DFT results

GW (G0W0 from PBE) run on Al2S3 [R-3c] finished: calculated band gap Eg = 3.56 eV [expt.: Al2S3 (α, P61): band gap 4.1 eV (300 K)]
PBEsol run on L12 ScPd3 finished: volume per atom = 15.3 Å³ per atom [expt.: volume 15.63 Å³/atom (diffraction)]
LDA run on aluminium diboride (AlB2), slab model of the (11-20) surface, thickness ~8 Å, Mn replacing the outermost Al atoms finished: work function Φ = 5.77 eV
r2SCAN+rVV10 run on TiSnS4 [Cm], two-dimensional structure, number of layers: 1 finished: conduction band minimum below the vacuum level = 6.38 eV
r2SCAN run on Hf2Sn2Te3SSe4 [P1] finished: effective mass of electrons = 0.56 m_0
RPBE run on zinc rhodate (ZnRh2O4) [Fd-3m], neutral Rh-on-Zn antisite defect, 56-atom supercell, referenced to the pure elements (remark: doubtful: it includes the strain energy of another functional's geometry) finished: energy of formation = 3.25 eV
HSE06@PBE run on aluminium trichloride (AlCl3), neutral Al vacancy in a sheet, simulation box of 32 atoms finished: conduction band minimum below the vacuum level = 6.31 eV
r2SCAN run on CdZnSSe [P3m1], Te replacing S, on 1 of 9 sublattice sites finished: lattice constant a = 4.074 Å, c lattice constant = 6.812 Å, mean distance between the dopant and its 4 nearest neighbours = 2.687 Å, relative change in volume per atom = 2.097 %